First-principles data

crystal  symmetry  system  measured  method  remark  result
Bi2Ag3Rb2Cs  R-3m  H_i (q = 0), 32-atom supercell, referenced to the pure elements  -  rVV10  doubtful: it includes the strain energy of another functional's geometry  defect formation energy 0.91 eV
Sn2CuAs3  Cc  (010) face, slab thickness = 6.2 Å  -  DFT (LDA)  doubtful: it includes the strain energy of another functional's geometry  surface energy 0.73 J/m2
ordered K0.8Na0.2At  R-3m  (11-20) face, slab thickness = 7.5 Å  -  DFT-PBEsol  -  ionization energy 5.00 eV
MgCuP  P-62m  (10-10) surface, 5.4 Å film  -  r²SCAN+rVV10  -  surface energy 1.39 J/m2
BiCa2SbO7  Imma  -  -  DFT-HSE06  -  density 5.877 g/cm³; mean distance to the nearest neighbour 2.073 Å; lattice constant a 7.471 Å; lattice constant b 10.42 Å; lattice constant c 7.593 Å; mean distance from Bi to its 6 nearest neighbours 2.058 Å
chalcopyrite copper aluminum disulfide  -  Se_Al, substitution level 1/8  undoped CuAlS2 (I-42d): band gap = 3.49 eV (300 K, optical)  DFT-HSE06  doubtful: a hybrid seldom loses a moment, so this one has probably kept a false state from its start  theoretical widest gap near the Fermi level 1.333 eV; theoretical gap between filled and empty levels 0.000 eV; net spin moment of the cell 0.000 μB; largest spin moment on one atom 0.000 μB
Y2V2O7  Fd-3m  Li substituting for V, 1 in 8  -  DFT-PBEsol  -  density of states within about 0.4 eV of the Fermi level 0.317 states/eV per atom; spin polarisation near the Fermi level 82.73 %; net spin moment of the cell 4 μB; largest spin moment on one atom 0.670 μB
CuBa  R-3m  Vac_Ba (q = 0), supercell size: 28 atoms  -  WC  doubtful: the average over energy may be far from the value at the Fermi level itself, and can even change the other way  density of states within about 0.4 eV of the Fermi level 0.655 states/eV per atom
LaNa2SbTe3S  Pm  -  -  DFT-r2SCAN  -  hole mass (harmonic mean over directions) 0.495 m_e; shear modulus (Hill average) 15.15 GPa; Young's modulus (Hill average) 38.47 GPa; Poisson's ratio (Hill average) 0.270; longitudinal speed of sound in a polycrystal 3.181 km/s; transverse speed of sound in a polycrystal 1.786 km/s
MoReS3Te  Pm  -  -  rVV10  -  density of states within about 0.4 eV of the Fermi level 0.620 states/eV per atom
α-germanium selenide  Pnma  C_Se, substitution level 1/16  -  rVV10  -  substitution energy 3.85 eV
NbSe5  Cmcm  -  -  DFT-r2SCAN  -  theoretical band gap 0.00 eV
ordered Cs0.2Rb0.8I  R-3m  Ba_Rb (site 2 of 2), substitution level 1/12  -  DFT-PBEsol  doubtful: the moment doesn't fit the electron count, so bands are partly filled on this k-mesh  net spin moment of the cell 0.778 μB; largest spin moment on one atom 0.139 μB
YPtPdIn  F-43m  (110) surface, 9.5 Å film  -  HSEsol  -  work function 3.64 eV
AlPt2Ba2  R-3m  (11-20) face, slab thickness = 6.5 Å  -  r²SCAN+SOC  doubtful  density of states within about 0.2 eV of the Fermi level 0.649 states/eV per atom
Al3Ga2As3Sb2  I-4m2  (100) face, slab thickness = 4.2 Å  -  DFT-PBEsol  -  ionization energy 4.92 eV